Calculated properties

compound	symmetry	case	theory	remark	calculated band gap Eg [eV]	lab value
ScAlN2	No. 12	(010) surface plane, 7.6 Å thick film	HSE03	-	1.54	-
GeSi3	No. 10	(001) surface plane, film thickness: 13.4 Å, termination: H	GGA-PBE	-	0.77	-
TiVO4	No. 65	(010) surface plane, 6.6 Å thick film	GGA-PBEsol	-	0.00	-
orthorhombic GeS	-	isolated sheet, 1 ML	HSE06@PBE	-	2.27	GeS (Pnma): band gap 1.6 eV (nanostructure, 60 layers, absorption edge)
In2GaAs2Sb	No. 44	-	WC	-	0.00	-
PrTiO3	No. 167	-	GGA-PBE	-	0.00	-
NbWTe4	No. 8	-	r²SCAN+rVV10	-	0.00	-
SnPb3O4	I4mm	sheet, 2 layers	HSE03	-	2.06	-
CdHgBr4	No. 12	-	HSE06@PBE	-	2.85	-
HfCoNiSi2	No. 119	(100) surface plane, 7.5 Å thick film	RPBE	-	0.00	-
PbSiC2	P63mc	(11-20) surface, 6.8 Å film	HSE06@PBE	-	0.94	-
LiGaTe2	No. 160	(11-20) surface plane, 15.4 Å thick film	GGA-PBE	-	0.44	bulk LiGaTe2 (chalcopyrite, I-42d): band gap 2.31 eV
MgPb	No. 166	-	LDA	-	0.00	-
Cs3AuGe4	Pmmn	-	LDA	-	0.88	-
GaAlAsSb	No. 8	(010) surface plane, 10.5 Å thick film	HSE06@PBE	-	1.34	-
matlockite PbFCl	-	-	LDA	-	3.23	band gap 5.2 eV (single crystal, reflection spectroscopy)
HfZrN2	No. 12	-	GGA-PBEsol	-	0.00	-
BaS	P63/mmc	(11-20) surface, 8.7 Å film	WC	-	1.99	bulk BaS (rock salt, Fm-3m): band gap 3.8 eV (indirect)
Sn3GeC4	No. 6	-	GGA-PBE	-	0.00	-
delta-GaSe	No. 186	isolated sheet, thickness of 4 layers	LDA	-	1.05	GaSe (P63mc): band gap 2.3 eV (film, 3 layers, 77 K, scanning tunnelling spectroscopy)
InGa2As3	No. 36	(010) surface plane, 7.1 Å thick film	HSE06@PBE	-	1.69	-
beta-Ge3N4	-	(0001) surface plane, 7.7 Å thick film	GLLB-SC	-	2.21	-
GaAl4P5	No. 119	(100) surface plane, 3.9 Å thick film	HSE	-	3.02	-
ZnSiN2	R3m	-	HSE06@PBE	-	2.20	-
Si4H	-	sheet, with Cl for the outermost H	GGA-PBE	-	0.87	-
GeSiO4	No. 4	(100) surface plane, 4.3 Å thick film	HSE06@PBE	-	6.25	-
HfZrO4	No. 7	-	HSE	-	5.38	-
SeS2	No. 5	-	GLLB-SC	-	2.26	-
MgO	-	thin (110)-oriented layer, ~10 Å thick	GGA-PBEsol	-	2.11	-
Na3Cl2Br	No. 187	-	HSE	-	5.12	-
rock-salt SnTe	-	-	HSE	doubtful: the step to a band edge, which was taken from another method's bands, may not hold here	0.00	band gap 0.3 eV (NaCl type)
MnCu	R-3m	(11-20) surface, 6.4 Å film	GGA-PBE	not the ground state	0.00	-